With r2SCAN, we obtain for wolframite-type magnesium tungstate (space group P2/c) (ε_biax = +2% in the (001) plane, all other strains zero) (remark: without LO-TO splitting) a highest zone-center phonon of 897 cm-1. In the lab, unstrained MgWO4 (wolframite, P2/c) shows a highest zone-centre phonon of 916.8 cm⁻¹ (single crystal, Raman scattering).
With HSE06, we obtain for orthorhombic TaRh5 (space group Cmmm) a bulk modulus of 284 GPa.
With MACE-MPA-0 (machine-learned potential), we obtain for trigonal MgCd2Zn3Se6 (space group P3m1) a lowest optical phonon at the zone centre (negative if imaginary) of 23.53 cm⁻¹.
Calculations on tetragonal TiPdAu (space group I4mm) with HSEsol yield a density of states within about 0.2 eV of the Fermi level of 0.329 states/eV per atom, a mean Fermi velocity of 5.311 10⁵ m/s, a shear modulus (Hill average) of 63.54 GPa, a Young's modulus (Hill average) of 172.1 GPa, an elastic constant C11 of 233.3 GPa and an elastic constant C12 of 201.1 GPa.
With PBEsol, we obtain for scheelite-type hafnium germanate a lowest optical phonon at the zone centre (negative if imaginary) of 139.9 cm⁻¹, a mean lattice thermal conductivity at 300 K of 11.09 W/(m K), a lattice thermal conductivity across the c axis at 300 K of 12.16 W/(m K), a lattice thermal conductivity along the c axis at 300 K of 8.933 W/(m K) and a mean lattice thermal conductivity at 300 K with a single isotope of each element of 11.19 W/(m K).
With SevenNet-l3i5 (machine-learned potential), we obtain for tetragonal Cs2ZnCl5 (space group P4/mmm) an elastic constant C44 of 5.29 GPa, a highest zone-centre vibration of the computed cell of 188.0 cm⁻¹, a Poisson's ratio (Hill average) of 0.319, a longitudinal speed of sound in a polycrystal of 2.228 km/s, a transverse speed of sound in a polycrystal of 1.148 km/s and an elastic Debye temperature of 116.6 K.
With LDA, we obtain for orthorhombic CaMg2CdO4 (space group Cmmm) (remark: doubtful: it includes the strain energy of another functional's geometry) a formation energy of -2.58 eV/atom.
With r2SCAN, we obtain for hexagonal Y3AgAl3Si2 (space group P-62m) a resistivity from phonons at 300 K (in the basal plane) of 45.14 μΩ cm, a resistivity from phonons at 300 K (along c) of 79.93 μΩ cm, an electron-phonon coupling constant λ of 0.525 and an electrons' mean free path at 300 K of 4.645 nm.